{"compound": "DyCu2Al", "space_group": "P63/mmc", "method": "r2SCAN", "rigidity modulus [GPa]": 43, "E-modulus [GPa]": 113}
{"compound": "monoclinic SrCuZnF7", "space_group": "P2_1/c, monoclinic", "method": "Boltzmann equation in r2SCAN+U", "remark": "without scattering by spins", "κ_L,max/κ_L,min at 300 K from the r²SCAN+U phonon BTE": 1.27, "κ_lat along the lowest-conductivity axis (T = 300 K, BTE, r²SCAN+U) [W/m·K]": 1.16, "average lattice thermal conductivity at 300 K (r2SCAN+U) [W/m·K]": 1.31}
{"compound": "rhombohedral Pt3Se4", "space_group": "R-3m, rhombohedral", "method": "rev-vdW-DF2", "cell volume per atom [A^3/atom]": 20.1}
{"compound": "hexagonal Ga4Se3S", "space_group": "P6_3mc, hexagonal", "measured": "Ga4Se3S (alloy, P-6m2): highest zone-centre phonon = 324.9 cm⁻¹ (300 K, Raman scattering)", "method": "r2SCAN+D4", "remark": "without LO-TO splitting", "highest-frequency Γ mode without LO–TO splitting [cm^-1]": 334}
{"compound": "aragonite-type LaBO3", "measured": "LaBO3 (high-temperature monoclinic, P21/m): density = 5.12 g/cm³ (X-ray density)", "method": "HSE06+D3", "theoretical minimum vertical gap between the valence and conduction bands [eV]": 6.84, "D_calc [g cm⁻³]": 5.46, "formation energy ΔE_cp relative to the most competing phases [meV per atom]": -53}
{"compound": "tetragonal Ni5Cu2Sb (001) surface", "space_group": "I4/mmm, tetragonal", "system": "spin-paired calculation", "method": "r2SCAN+rVV10", "surface energy [J m⁻²]": 2.17}
{"compound": "rhombohedral Ba2SbBr", "space_group": "R-3m, rhombohedral", "method": "Boltzmann equation in r2SCAN+rVV10", "coherence fraction κ_C/(κ_P + κ_C) at 300 K from r2SCAN BTE calculations [%]": 4.18, "r2SCAN Boltzmann-transport lattice thermal conductivity anisotropy (highest/lowest direction) at 300 K": 1.77, "worst-direction phonon thermal conductivity k_ph at 300 K (Boltzmann transport, r2SCAN) [W/m·K]": 1.01, "mean relative phonon linewidth at 300 K (BTE, r2SCAN) [%]": 2.73, "r2SCAN BTE lattice thermal conductivity at 300 K, averaged over x, y and z [W/m·K]": 1.53}
{"compound": "monoclinic Na5BiO5", "space_group": "C2/m, monoclinic", "method": "HSE06", "theoretical bandgap [eV]": 2.46}
{"compound": "orthorhombic Ca2NiGaO5", "space_group": "Ima2, orthorhombic", "method": "r2SCAN", "maximum on-site magnetic moment [Bohr magnetons]": 1.01, "saturation magnetization [T]": 0.11, "unsigned degree of spin polarisation at E_F [%]": 100, "energy of the lowest non-ferromagnetic order relative to the ferromagnetic state [meV per magnetic atom]": 17}
{"compound": "orthorhombic Ti3ZnO", "space_group": "Cmcm, orthorhombic", "method": "r2SCAN", "cell volume per atom [A^3/atom]": 13.4}
{"compound": "CaAs2", "space_group": "I4122", "system": "(100) surface", "method": "r2SCAN", "valence band maximum below the vacuum level [eV]": 3.61}
{"compound": "WO(PO4)", "space_group": "Pna21", "method": "Meep, on r2SCAN+U with the gap of HSE06", "365 nm extinction ratio as a wire-grid polarizer [dB]": 0.4, "transmission of the wire grid at 365 nm [%]": 95}
{"compound": "orthorhombic BaRhIn3Sn (012) surface", "space_group": "Pmma, orthorhombic", "method": "r2SCAN", "workfunction [eV]": 3.74}
{"compound": "MgZnGe2As4", "space_group": "I-4", "method": "ensemble Monte Carlo (on r2SCAN's valleys corrected by HSE06)", "electron drift velocity at 100 kV/cm [10⁷ cm/s]": 0.53}
{"compound": "hexagonal NiRh3", "space_group": "P6_3/mmc, hexagonal", "method": "G₀W₀@r2SCAN", "τ_e at 2 eV (G₀W₀) [fs]": 4.0, "mean free path for inelastic scattering of 2 eV electrons at the G0W0 level [nm]": 3.94, "mean free path for inelastic scattering of 5 eV electrons at the G0W0 level [nm]": 2.0, "hot-hole lifetime at 2 eV (G0W0) [fs]": 2.9, "G0W0 hole inelastic mean free path at 2 eV [nm]": 0.7}
{"compound": "orthorhombic BaMnS2", "space_group": "Pnma, orthorhombic", "system": "element: S", "method": "r2SCAN", "average S 2p3/2 screening shift [eV]": 0.72}
{"compound": "Ag2ZnMnO4", "space_group": "P2/c", "system": "(001) surface", "method": "r2SCAN+U", "valence band maximum below the vacuum level [eV]": 5.46}
{"compound": "Sr3CaSi8", "space_group": "R32", "method": "r2SCAN", "compression modulus [GPa]": 65}
{"compound": "orthorhombic TaNb (113) surface", "space_group": "Cmmm, orthorhombic", "method": "r2SCAN", "surface energy [J m⁻²]": 2.71}
{"compound": "monoclinic NaH3Se2O6", "space_group": "P2_1/c, monoclinic", "method": "the Bethe-Salpeter equation for an X-ray absorption spectrum (on r2SCAN's bands)", "remark": "at one of O's 3 sites", "BSE-calculated cross-section σ at the first peak of the oxygen K-edge NEXAFS spectrum [Mb]": 2.98}
{"compound": "cubic Fe5Co3", "space_group": "Im-3m, cubic", "method": "r2SCAN", "avg. imaginary dielectric constant from band-to-band transitions (800–2500 nm)": 28.6, "average 700–1350 nm optical absorption per particle volume for a small spherical nanoparticle in water [μm² per μm³]": 5.5, "average 400–700 nm optical absorption per particle volume for a small spherical nanoparticle in water [μm² per μm³]": 13.3}
{"compound": "orthorhombic SrGe2O5", "space_group": "Cmce, orthorhombic", "method": "r2SCAN", "optical dielectric constant calculated with r2SCAN": 3.62}
{"compound": "orthorhombic Nb2Ge", "space_group": "Pnma, orthorhombic", "method": "r2SCAN", "formation energy [eV per atom]": -0.51}
{"compound": "tetragonal CuZn2AlS4", "space_group": "I-42m, tetragonal", "method": "r2SCAN", "formation energy [eV per atom]": -0.98}